Computed values

compound & symmetry & system & experimental value & method & remark & calculated energy band gap [eV] \\
\hline
SnGeSiO6 & P2 & - & - & PBEsol & - & 2.71 \\
Pd3Rb2S4 & Fmmm & - & - & r2SCAN+rVV10 & - & 1.34 \\
Fe2BiLaO6 & R32 & ferromagnetic configuration & Fe2BiLaO6 (orthorhombic perovskite, Pnma): band gap 2.17 eV (ceramic, UV-Vis-NIR diffuse reflectance) & WC & - & 0.00 \\
SnCdSeTe & Ima2 & - & - & PBE & doubtful: the gap is so narrow that the bands may be crossed or inverted & 0.13 \\
Mo2S2SeTe & P3m1 & - & - & HSE06@PBE & - & 0.88 \\
ordered Ga0.5Al0.5Sb & Cm & +3.6% strain applied along the [100] axis & - & HSE06@PBE & - & 1.02 \\
β-Li3Sb & - & constrained to the Li3Bi lattice & unstrained Li3Sb (β, Fm-3m): band gap 1.25 eV & HSE06@PBE & - & 1.15 \\
InAl2N3 & P-3m1 & - & - & HSE06 & - & 3.61 \\